ordered W0.5Mo0.5O3 (space group P4mm), +1.5% equibiaxial strain in (001)
functional: PET-MAD-S 1.6 (machine-learned potential)
average volume per atom: 14.3 Å^3/atom

In3PAsSb (space group P3m1)
functional: MACE-MPA-0 (machine-learned potential)
shear modulus (VRH average): 18.84 GPa
Young's modulus E in the Hill approximation: 50.13 GPa
single-crystal elastic constant C11: 80.51 GPa
single-crystal elastic constant C12: 36.32 GPa
single-crystal elastic constant C13: 31.36 GPa
single-crystal elastic constant C33: 84.80 GPa

LiFeHf2O6 (space group Amm2)
functional: r2SCAN meta-GGA
remark: not the ground state; doubtful
hole effective mass mh* harmonically averaged over directions: 1.891 m_e

Ag2CuSb (space group Pmm2)
functional: PBE+SOC
electronic DOS in a window of about ±0.2 eV centered on the Fermi energy: 0.251 states/eV per atom

Mn2AlBi (space group Pmn21)
functional: DFT (PBE)
crystal density: 8.073 g/cm^3
mean nearest-neighbour distance: 2.638 angstrom
a-axis length: 4.280 angstrom
unit-cell parameter b: 6.102 angstrom
c-axis length: 5.448 angstrom
average distance from the Bi site to its 7 nearest neighbors: 2.977 angstrom

Sb2AlGaN4 (space group Pm)
functional: SevenNet-l3i5 (machine-learned potential)
remark: without LO-TO splitting
highest phonon wavenumber at q = 0 (without LO–TO splitting): 720 cm^-1

Zr6HfGeO16 (space group C2)
functional: revTPSS
remark: doubtful: it includes the strain energy of another functional's geometry
formation energy per atom: -3.24 eV atom⁻¹

ordered Hf0.75Zr0.25O2 (space group P-42m), -0.75% equibiaxial strain in (001)
functional: DFT (PBE)
average volume per atom: 11.3 Å^3/atom

MnFeB2 (space group P21/m), -0.5% biaxial strain in the (001) plane
functional: DFT (PBE)
net spin moment: 0.81 Bohr magnetons per atom
measured: unstrained MnFeB2 (alloy, Pnma): saturation moment per atom 0.6816 μB (magnetometry)

MnFe3 (space group C2/m), +1.5% uniaxial deformation along [100]
functional: MACE-MPA-0 (machine-learned potential)
average volume per atom: 10.9 Å^3/atom

Si2CN4 (space group Aea2), -2.4% equibiaxial strain in (001)
functional: HSE06@PBE
computed lowest direct bandgap: 5.992 eV

ordered InTe0.5S0.5 (space group R-3m), at p = 0.5 GPa
functional: PBEsol+D3(BJ)
electronic DOS in a window of about ±0.2 eV centered on the Fermi energy: 0.465 states/eV per atom
Fermi velocity averaged over the Fermi surface: 7.585 10⁵ m/s

Hf3Si3N8 (space group R3)
functional: DFT-LDA
remark: doubtful: it includes the strain energy of another functional's geometry
formation energy per atom: -1.44 eV atom⁻¹

ordered Zn0.5Cd0.5Ga0.5Al1.5O4 (space group R3m), -1.5% equibiaxial strain in (0001)
functional: MACE-MPA-0 (machine-learned potential)
energy difference ΔE with respect to the unstrained lattice: 4.998 meV/atom
⟨σ∥⟩ (tension positive): -5.218 GPa

LiBiO3 (space group R-3)
functional: DFT (PBE)
relative energy E_rel (reference: R-3c structure): -6.32 meV/atom

ZnGaAlO4 (space group Imma), +4.5% equibiaxial strain in (100)
functional: PBE0@PBE
computed lowest direct bandgap: 4.963 eV

LiNbO3-type MgTiO3 (space group R3c)
functional: rigid-ion Morse (force field)
remark: without LO-TO splitting
highest phonon wavenumber at q = 0 (without LO–TO splitting): 822 cm^-1
measured: MgTiO3 (R-3): highest zone-centre phonon 714 cm⁻¹ (powder, 293 K, Raman spectroscopy)

InS (space group C2/m)
functional: r²SCAN0
computed bandgap energy: 2.31 eV
measured: InS (orthorhombic, Pnnm): band gap 1.9 eV

cubic La2O3 (space group Ia-3), +1.6% biaxial strain in the (111) plane
functional: PET-MAD-S 1.6 (machine-learned potential)
average volume per atom: 18.5 Å^3/atom
measured: unstrained La2O3 (Ia-3): volume 18.62 Å³/atom (diffraction)

Cu2Al3 (space group Immm), +1.6% uniaxial strain along [100]
functional: DFT (PBEsol)
computed bandgap energy: 0.00 eV

HfTi2Nb2N5 (space group R3m)
functional: LAK
electronic DOS in a window of about ±0.2 eV centered on the Fermi energy: 0.367 states/eV per atom

alpha-Ga4GeO8, at p = 6 GPa
functional: DFT (PBE)
maximum first-shell Ga–neighbour separation r_max: 2.081 angstrom
volume change: -4.018 %

CoNiC2O6 (space group R-3), +0.8% biaxial strain in the (10-10) plane
functional: PET-OMat-S (machine-learned potential)
energy difference ΔE with respect to the unstrained lattice: 0.858 meV/atom
⟨σ∥⟩ (tension positive): 1.772 GPa

γ-TiCu (space group P4/nmm), +1.5% uniaxial deformation along [110]
functional: WC
electronic DOS in a window of about ±0.2 eV centered on the Fermi energy: 0.622 states/eV per atom
Fermi velocity averaged over the Fermi surface: 3.761 10⁵ m/s

WB4 (space group Immm)
functional: DFT (PBEsol)
crystal density: 8.923 g/cm^3
mean nearest-neighbour distance: 1.871 angstrom
a-axis length: 2.956 angstrom
unit-cell parameter b: 4.952 angstrom
c-axis length: 5.773 angstrom
average distance from the W site to its 12 nearest neighbors: 2.275 angstrom
measured: WB4 (P63/mmc): density 10.158 g/cm³

B5Al3N8 (space group P3m1)
functional: r2SCAN meta-GGA
crystal density: 3.370 g/cm^3
mean nearest-neighbour distance: 1.607 angstrom
a-axis length: 2.775 angstrom
c-axis length: 18.25 angstrom
average distance from the B site to its 4 nearest neighbors: 1.650 angstrom

TiCoCu2Al2 (space group Amm2)
functional: DFT (PBE)
crystal density: 5.991 g/cm^3
mean nearest-neighbour distance: 2.489 angstrom
a-axis length: 4.145 angstrom
unit-cell parameter b: 4.026 angstrom
c-axis length: 9.562 angstrom
average distance from the Cu site to its 12 nearest neighbors: 2.689 angstrom

PdNiSn2 (space group Pmc21), uniaxially strained by +3% along [010], zero transverse strain
functional: DFT (PBEsol)
electronic DOS in a window of about ±0.2 eV centered on the Fermi energy: 0.300 states/eV per atom
uniaxial stress (tension positive): 3.373 GPa

Ga2AlN3 (space group P-3m1), at p = 3 GPa
functional: DFT (PBE)
average volume per atom: 9.2 Å^3/atom

Cu2GaAlO4 (space group P-3m1)
functional: HSE06 hybrid DFT
computed lowest direct bandgap: 4.078 eV

TaV2MoCN3 (space group P3m1)
functional: BLYP
DOS at the Fermi level: 0.333 states/eV per atom

ScBN2 (space group P3m1)
functional: WC
average volume per atom: 10.0 Å^3/atom